DFT results

[r²SCAN] Mn2CoAs in I4_1/amd, no. 141: atomic volume = 14.2 Å3/atom
[r²SCAN] ScTiRh2 in Fm-3m, no. 225: atomic volume = 15.6 Å3/atom
[r2SCAN+rVV10] (PH4)(HS) in P4/nmm, no. 129: atomic volume = 10.9 Å3/atom
[r2SCAN+D4] H2SeO2Cl2 in P1, no. 1: atomic volume = 17.5 Å3/atom
[r2SCAN+D3] MgVO2(OH)2 in P2_1/c, no. 14: atomic volume = 8.0 Å3/atom
[GGA-PBEsol] K4PbO3 in P21: atomic volume = 23.3 Å3/atom; vs experiment: K4PbO3 (Pbca): volume 21.81 Å³/atom (diffraction)
[GGA-PBE] TaSe2 in Pnnm, no. 58: atomic volume = 22.6 Å3/atom; vs experiment: TaSe2 (P63/mmc): volume 21.58 Å³/atom (diffraction)
[r²SCAN] Ce4NiPbSb3 in Immm, no. 71: atomic volume = 30.8 Å3/atom
[r²SCAN] GdAg2 in I4/mmm, no. 139: atomic volume = 21.7 Å3/atom; vs experiment: volume 21.84 Å³/atom (diffraction)
[HSE06] LuMg2TaO6 in R3: atomic volume = 11.5 Å3/atom
[GGA-PBE] RbYZnTe3 in Cmcm, no. 63: atomic volume = 35.8 Å3/atom
[rev-vdW-DF2] ZnGeAs2 in P-4m2, no. 115: atomic volume = 23.0 Å3/atom; vs experiment: ZnGeAs2 (I-42d): volume 22.40 Å³/atom (diffraction)
[r2SCAN+rVV10] Rb2Te2 in P2/m, no. 10: atomic volume = 38.7 Å3/atom
[r2SCAN+rVV10] BaPbP2S6 in P21: atomic volume = 24.5 Å3/atom
[r²SCAN] VFeRh in I4mm: atomic volume = 13.2 Å3/atom
[r²SCAN] Na2Fe5O7 in C2, no. 5: atomic volume = 12.4 Å3/atom
[r²SCAN] BaBiCuS3 in Cmcm: atomic volume = 24.1 Å3/atom
[GGA-PBE] TiTa2O7 in C2/c, no. 15: atomic volume = 11.8 Å3/atom
[r2SCAN+U] Cr2ClF5 in Pmn21: atomic volume = 13.1 Å3/atom
[rev-vdW-DF2] YAlTe3 in I-4m2, no. 119: atomic volume = 33.5 Å3/atom
[r2SCAN+rVV10] Tl2BaHgSe4 in I222, no. 23: atomic volume = 27.8 Å3/atom
[r²SCAN] ReIr3 in R-3, no. 148: atomic volume = 14.3 Å3/atom
[r2SCAN+rVV10] K2AgBSe4 in P-1, no. 2: atomic volume = 28.6 Å3/atom
[r2SCAN+rVV10] Na3TlBr4 in Pmmm, no. 47: atomic volume = 28.9 Å3/atom